Al1 Co5 Nb1 Pt1 (Amm2) by GGA-PBEsol → density 10.53 g/cm³, mean distance to the nearest neighbour 2.491 Å, lattice constant a 4.090 Å, lattice constant b 5.302 Å, lattice constant c 8.864 Å, mean distance from the Nb site to its 12 nearest neighbours 2.588 Å
As4 Ga6 In1 P3 (R3m) by PET-OMAD-S+D3(BJ) (machine-learned potential) → lowest optical phonon at the zone centre (negative if imaginary) 32.17 cm⁻¹
In4N2PSb (Amm2) by r²SCAN → density of states within about 0.2 eV of the Fermi level 0.142 states/eV per atom
Ag2 Pd5 Sb1 (I4/mmm) by r²SCAN → volume 16 Å³ per atom
Gd2Cu2S5 (P42/m) by HSE → energy of formation -1.2 eV per atom
Al1 Cu3 (P63/mmc) by GGA-PBEsol → energy of formation -0.2 eV per atom [observed: Al1 Cu3 (phase not stated): formation enthalpy = -16.8 kcal/mol (298 K)]
monoclinic NaNiO2, -1.5% biaxial strain in the (001) plane by r²SCAN → lattice constant a 5.245 Å, lattice constant b 2.786 Å, lattice constant c 5.567 Å, density 4.944 g/cm³, mean distance to the nearest neighbour 1.991 Å, shortest distance from Na to its first shell of neighbours 2.294 Å [observed: NaNiO2 (C2/m): a = 5.319, b = 2.845, c = 5.583 Å (Rietveld refinement of powder X-ray and neutron diffraction, on the paper's own axes); unstrained NaNiO2 (monoclinic low-temperature form, C2/m): density = 4.72 g/cm³]
Ga1 Li1 Pt1 Ti1 (F-43m), on the lattice of LiZrPtGa by HSE12s → mean electron mass 2.29 electron masses
CdZn4Se3Te2 (Cm), +1.6% biaxial strain in the (001) plane, other dimensions held by GGA-PBEsol (remark: doubtful) → hole mass (harmonic mean over directions) 0.180 m_e
Cu1 Fe1 Pt6 (P4/mmm) by DFT-LDA → lowest optical phonon at the zone centre (negative if imaginary) 83.72 cm⁻¹
TiAl3-type Pd3In, -2% biaxial strain in the (001) plane by PET-OMat-S (machine-learned potential) → energy relative to the unstrained cell 4.155 meV/atom, mean in-plane stress, positive in tension -2.170 GPa
Al4 Cr1 (I4/m), spins alternating (110) planes by GGA-PBEsol → volume 14 Å³ per atom
Fe3Au8 (C2/m) by HSE → net moment 1.0 μB per atom
Lu1 Ni1 Pb1 (P63mc) by AM05 → density of states within about 0.2 eV of the Fermi level 0.775 states/eV per atom
Ge1 Mn1 O6 Sc2 (R3) by BEEF-vdW (remark: doubtful: it includes the strain energy of another functional's geometry) → energy of formation -2.6 eV per atom
C12H12N2O2 (P-1), at 3 GPa by r²SCAN+rVV10 → hole mass (harmonic mean over directions) 2.652 m_e